Compound  Space group  Case  Method  Remark  Highest zone-center phonon frequency [cm-1]  observed
β-strontium carbodiimide  -  +1.6% biaxial strain parallel to (0001)  PBEsol  without LO-TO splitting  2034  -
MgZnO2  P-6m2  +2% uniaxial strain along [1-100]  PET-OMat-S (machine-learned potential)  without LO-TO splitting  477  -
tetragonal Al<sub>2</sub>CuRu  P4/mmm, #123  -  r2SCAN  without LO-TO splitting  421  -
O3-NaO<sub>2</sub>Rh  -  -1.5% biaxial strain parallel to (0001)  PBEsol  without LO-TO splitting  528  -
palladinite (palladous oxide)  -  at 5 GPa  PBEsol  without LO-TO splitting  628  PdO (P42/mmc) at ambient pressure: highest zone-centre phonon 651 cm⁻¹ (single crystal, polarized Raman scattering)
trigonal CMoTi  P3m1, #156  -  PBEsol  without LO-TO splitting  674  -
HfTaC2  P4/mmm  -  PET-OMat-S (machine-learned potential)  without LO-TO splitting  625  -
AgScO2  P63/mmc  -  PBEsol  without LO-TO splitting  672  -
HfW3Al2C2  P3m1  -  PBEsol  without LO-TO splitting  694  -
monoclinic CdSe<sub>4</sub>Zn<sub>3</sub>  Cm, #8  -  PBEsol  without LO-TO splitting  216  -
L21 Au<sub>2</sub>InTi  -  -  PET-OMAD-S (machine-learned potential)  without LO-TO splitting  150  -
layered LiO<sub>2</sub>Rh  R-3m, #166  -  PBEsol  without LO-TO splitting  507  -
cubic strontium difluoride  -  -  PET-OMat-S (machine-learned potential)  without LO-TO splitting  271  highest zone-centre phonon 383 cm⁻¹ (fluorite, 300 K)
hcp titanium  -  -  PET-MAD-S 1.6 (machine-learned potential)  without LO-TO splitting  191  -
rhombohedral AlGaO<sub>3</sub>  R3m, #160  +0.5% biaxial strain parallel to (0001)  rev-vdW-DF2  without LO-TO splitting  708  -
WNbC  R3m  -  SevenNet-l3i5 (machine-learned potential)  without LO-TO splitting  525  -
A15 IrV<sub>3</sub>  Pm-3n, #223  -  PBEsol  without LO-TO splitting  334  -
B2 AuZn  Pm-3m  at 20 GPa  CHGNet 0.3.0 (machine-learned potential)  without LO-TO splitting  138  -
antiperovskite AlCSc<sub>3</sub>  -  -  PBEsol  without LO-TO splitting  461  -
cubic lithium hydride (LiH)  Fm-3m, #225  -  PET-OMAD-S (machine-learned potential)  without LO-TO splitting  541  highest zone-centre phonon 590.4 cm⁻¹ (zone-centre TO phonon)
tetragonal Ca<sub>2</sub>N<sub>2</sub>Zn  I4/mmm, #139  at 8 GPa  PBEsol  without LO-TO splitting  719  -
hexagonal Ag<sub>2</sub>AuPd  P-6m2, #187  -  PBEsol  without LO-TO splitting  197  -
tetragonal potassium tetrafluoridobromate(III) (KBrF<sub>4</sub>)  I4/mcm, #140  -  PBEsol  without LO-TO splitting  511  highest zone-centre phonon 530 cm⁻¹ (Raman spectroscopy)
tetragonal Al<sub>4</sub>AsP<sub>3</sub>  P-4m2, #115  -  PBEsol  without LO-TO splitting  457  -